gadolinium cadmium oxide Gd2CdO4 [I4/mmm, tetragonal], at 4 gigapascals / PBEsol / highest spin magnetic moment among all atomic sites 6.776 μ_B
cubic perovskite CaMnO3, at 5 gigapascals / LDA+U / highest spin magnetic moment among all atomic sites 2.847 μ_B; vs lab value: CaMnO3 (orthorhombic perovskite, Pnma) at ambient pressure: ordered moment 2.75 μB (for Mn)
cesium nickel fluoride Cs3NiF6 [P-1, triclinic] / PBE+U / highest spin magnetic moment among all atomic sites 2.330 μ_B
vanadium nickel silicide VNiSi [F-43m, cubic] / HSEsol / highest spin magnetic moment among all atomic sites 1.099 μ_B
intermetallic LuNiGa [Pnma, orthorhombic] / PBE / highest spin magnetic moment among all atomic sites 0.000 μ_B
super-tetragonal BiFeO3 / PW91 / highest spin magnetic moment among all atomic sites 3.668 μ_B; vs lab value: BiFeO3 (R3c): ordered moment 3.9 μB (for Fe, give or take 0.2, including the spin that spreads onto neighbouring oxygen, at 5 K, by inelastic neutron scattering, on a single crystal)
barium manganese antimonide BaMnSb2 [I4/mmm, tetragonal], at 4 gigapascals / WC / highest spin magnetic moment among all atomic sites 3.677 μ_B; vs lab value: BaMnSb2 (I4/mmm): ordered moment 3.95 μB (for Mn, at 4 K, by neutron diffraction, on a single crystal)
lithium iron oxide Li5Fe7O12 [C2, monoclinic] / r²SCAN / highest spin magnetic moment among all atomic sites 4.050 μ_B